MoRuCo in P63/mmc by vdW-DF2 → volume 14.2 Å³/atom
SrCaMg4Al4N8 in P1 by SevenNet-l3i5+D3(BJ) (machine-learned potential) → volume 12.1 Å³/atom
MnOBr in Pmmn by r2SCAN+rVV10 → volume 17.7 Å³/atom
PtCoAl in C2/m by MACE-MPA-0 (machine-learned potential) → volume 13.4 Å³/atom
bcc Ag, under 5 GPa by MACE-MPA-0 (machine-learned potential) → volume 17.3 Å³/atom; vs measured: Ag (Fm-3m) at ambient pressure: volume = 16.87 Å³/atom (diffraction)
Ni₅GaP in P4/mmm, +2% equibiaxial strain in (100) by r2SCAN+SOC → volume 11.5 Å³/atom
HfCrN in P4/nmm, -1% uniaxial strain parallel to [001] by r2SCAN+rVV10 → volume 11.7 Å³/atom
TlCu₃Se₂ in C2/m, +3% equibiaxial strain in (001) by r2SCAN50 → volume 20.8 Å³/atom
NaSr₂Fe₂N₃ in Cc by DFT (r2SCAN) → volume 16.3 Å³/atom
FeGe₂F₆ in P1̄, -1% equibiaxial strain in (001) by rev-vdW-DF2 → volume 15.6 Å³/atom
Hg3S2Te in P63mc by DFT-PBEsol → volume 28.4 Å³/atom
Fr₃HCl₂ in P3̄m1 by HSEsol → volume 40.3 Å³/atom
LaCdIn₂Al₄ in P4/mmm, -1.5% uniaxial strain parallel to [110] by DFT (r2SCAN) → volume 23.1 Å³/atom
FeMn2PtNi4 in Pmmm by PET-OMat-S (machine-learned potential) (remark: not the ground state) → volume 12.1 Å³/atom
TiSnO4 in P212121 by HSEsol → volume 11.4 Å³/atom
BaCaRuInO6 in F-43m by SevenNet-l3i5 (machine-learned potential) (remark: not the ground state) → volume 13.8 Å³/atom